At the PET-OMat-S (machine-learned potential) level, ScPd2Al3 (space group P6/mmm) shows a mean atomic volume of 16.9 Å3/atom. At the MACE-MPA-0 (machine-learned potential) level, AgHF₂ (silver hydrogen difluoride) (space group No. 194) (+2.4% biaxial strain in the (0001) plane) shows a mean atomic volume of 15.5 Å3/atom. According to HSE06 hybrid DFT, CdHg2S2Se (space group Cmc21) (at 4.5 GPa) has a mean atomic volume of 25.2 Å3/atom. According to MACE-MPA-0 (machine-learned potential), Ag5Au3 (space group P2/m) has a mean atomic volume of 18.0 Å3/atom. At the PET-OMat-S (machine-learned potential) level, TlErS₂ (space group No. 194) shows a mean atomic volume of 26.0 Å3/atom. In the lab, TlErS2 (R-3m) shows a volume of 25.43 Å³/atom (diffraction). According to r2SCAN+D3(BJ), W₃MoSe₄Te₄ (space group No. 6) (-3% biaxial strain in the (001) plane) has a mean atomic volume of 23.2 Å3/atom. At the r2SCAN meta-GGA level, TiZnAl (space group No. 194) (-2% uniaxial strain along [1-100]) shows a mean atomic volume of 15.1 Å3/atom. At the MACE-MPA-0 (machine-learned potential) level, LiZn₂GaO₄ (space group No. 121) shows a mean atomic volume of 11.8 Å3/atom. At the r2SCAN+D3(BJ) level, Ga3AlTeSe3 (space group P3m1) (at 1 GPa) shows a mean atomic volume of 25.2 Å3/atom. According to EAM (force field), MoCu₄ (space group No. 87) has a mean atomic volume of 12.7 Å3/atom. At the DFT (PBEsol) level, LaAg₅Se₄ (space group No. 12) (+1.6% biaxial strain in the (100) plane) shows a mean atomic volume of 23.6 Å3/atom. According to HSE06+D3, C₉H₆AuClN₃PS₃ (space group No. 2) (at 6 GPa) has a mean atomic volume of 11.2 Å3/atom. Experiment gives C9H6AuClN3PS3 (P-1) at ambient pressure a volume of 14.03 Å³/atom (100 K, diffraction). At the rev-vdW-DF2 level, NaTaI6 (space group C2/m) (+2% biaxial strain in the (010) plane) shows a mean atomic volume of 39.7 Å3/atom. At the DFT (PBEsol) level, Hf₂SiGe₃ (space group No. 5) shows a mean atomic volume of 16.9 Å3/atom. At the r2SCAN+D3(BJ) level, C₅H₆N₂O₅ (space group No. 2) (-2.4% biaxial strain in the (001) plane) shows a mean atomic volume of 8.7 Å3/atom. As measured, unstrained C5H6N2O5 (P-1) has a volume of 9.51 Å³/atom (298 K, diffraction). At the DFT (PBEsol) level, SrMg₂Ag₄ (space group No. 139) shows a mean atomic volume of 20.6 Å3/atom.